When gallium orthovanadate (P2/c, no. 13) is calculated with r²SCAN, the crystal density is 5.286 g/cm³, the avg. NN distance rNN is 1.815 Å, the unit-cell parameter a is 4.445 Å, the lattice parameter b is 5.470 Å, the unit-cell parameter c is 4.773 Å and the β (conventional cell) is 90.52 degrees. When a 2D form of nickel gallium telluride (Ni3GaTe2) is calculated with HSE06+D3(BJ), the calculated band gap is 0.00 eV. We ran MACE-MPA-0 (machine-learned potential) on intermetallic NbMo2Co3 (P-6m2, no. 187) and found that its bulk modulus B is 209 GPa. We ran PET-OMAD-S (machine-learned potential) on intermetallic InAu2Bi (Amm2, no. 38) and found that its Debye temperature from elastic constants is 125.1 K. We ran PBEsol on intermetallic ZrCuGa (P6_3/mmc, no. 194) and found that its cell volume per atom is 16.1 A^3/atom. When intermetallic TaNbCo (P4/mbm, no. 127) (1/1 SL) is calculated with r²SCAN, the enthalpy of formation is -0.15 eV/atom. We ran vdW-DF2 on francium cesium platinum hydride (FrCsPtH2) (P4/mmm, no. 123) (2/2 SL) and found that its conduction-band effective mass is 0.43 m0. When LuHBr2 (P6_3/mmc, no. 194) is calculated with rev-vdW-DF2, the enthalpy of formation is -1.66 eV/atom. We ran PET-OMAD-S (machine-learned potential) on hafnium titanium arsenide (HfTiAs) (I4/mmm, no. 139) (1/1 SL) and found that its enthalpy of formation is -0.67 eV/atom. Measurements on Nb3Al (Pm-3n) find a formation enthalpy of -77 kJ/mol (powder, 298 K, Knudsen effusion vapour pressure). When A15 Nb3Al (Pm-3n) is calculated with HSE06 (remark: doubtful: it includes the strain energy of another functional's geometry), the enthalpy of formation is -0.25 eV/atom. We ran r²SCAN on chalcopyrite magnesium germanium diarsenide and found that its enthalpy of formation is -0.37 eV/atom. When Cs2MoI3Br3 (P3m1) (1 + 1 superlattice) is calculated with r²SCAN, the magnetic moment is 0.22 μB per atom.